Calculated properties

HISS run on CoNi₃ [R-3m], under biaxial strain of +2.4% in the (0001) plane, other dimensions fixed finished: density of states within about 0.2 eV of the Fermi level = 0.274 states/eV per atom, spin polarisation near the Fermi level = -22.53 %, largest spin moment on one atom = 2.003 μB, energy relative to the unstrained cell = 10.78 meV/atom, mean in-plane stress, positive in tension = 5.445 GPa [observed: unstrained CoNi3 (alloy, Fm-3m): ordered moment = 1.9 μB (for Co, neutron diffuse scattering)]
TM run on InSTe [Cmcm], at 4.5 GPa finished: density of states within about 0.2 eV of the Fermi level = 0.198 states/eV per atom
DFT (PBEsol) run on BaFe₂NSi₂ [I4/mmm] finished: density of states within about 0.2 eV of the Fermi level = 0.599 states/eV per atom, spin polarisation near the Fermi level = -26.91 %, shear modulus (Hill average) = 37.86 GPa, Young's modulus (Hill average) = 103.2 GPa, elastic constant C11 = 177.0 GPa, elastic constant C12 = 122.5 GPa
PBEsol+SOC run on Ca₂Cu₂GeSi [P-6m2] finished: density of states within about 0.2 eV of the Fermi level = 0.804 states/eV per atom
hybrid DFT (HSE06) run on Al₂B₃N₄Sb [Imm2] finished: density of states within about 0.2 eV of the Fermi level = 0.064 states/eV per atom
hybrid DFT (HSE06) run on dhcp Pd [P63/mmc], -0.8% uniaxial strain along [11-20] finished: density of states within about 0.2 eV of the Fermi level = 1.154 states/eV per atom, mean Fermi velocity = 3.411 10⁵ m/s, energy relative to the unstrained cell = -11.04 meV/atom, uniaxial stress, positive in tension = 4.359 GPa
SOGGA run on ClCsLiO₂ [Cm] finished: density of states within about 0.2 eV of the Fermi level = 0.835 states/eV per atom
r2SCAN+rVV10+SOC run on CuPb₅Y [P4/mmm] finished: density of states within about 0.2 eV of the Fermi level = 0.440 states/eV per atom
DFT (PBEsol) run on Nb [Im-3m], +1% biaxial strain in the (001) plane finished: density of states within about 0.2 eV of the Fermi level = 1.528 states/eV per atom, mean Fermi velocity = 5.571 10⁵ m/s, Drude plasma energy (mean over directions) = 9.337 eV, Drude plasma energy (in the basal plane) = 9.267 eV, Drude plasma energy (along c) = 9.476 eV, resistivity times mean free path, ρλ (mean over directions) = 3.856 10⁻¹⁶ Ω m² [observed: unstrained Nb (Im-3m): plasma energy = 7.91 eV (from infrared Drude fit, optical), product of resistivity and mean free path = 3.72 10⁻¹⁶ Ω m² (the material constant of Mayadas et al.)]
AM05 run on molybdenum diarsenide [C2/m], applied [001]–[010] shear of +4.5% finished: density of states within about 0.2 eV of the Fermi level = 0.350 states/eV per atom
BEEF-vdW run on 1T-zirconium(IV) telluride, [11-20] axis strained uniaxially by +1% finished: density of states within about 0.2 eV of the Fermi level = 0.292 states/eV per atom, mean Fermi velocity = 4.044 10⁵ m/s, energy relative to the unstrained cell = 0.474 meV/atom, uniaxial stress, positive in tension = 0.549 GPa
DFT (PBEsol) run on HfMo₂N [Cmmm], at the lattice parameters of HfTi₂N finished: density of states within about 0.2 eV of the Fermi level = 0.801 states/eV per atom, mean Fermi velocity = 3.412 10⁵ m/s, Drude plasma energy (mean over directions) = 5.037 eV, resistivity times mean free path, ρλ (mean over directions) = 8.854 10⁻¹⁶ Ω m²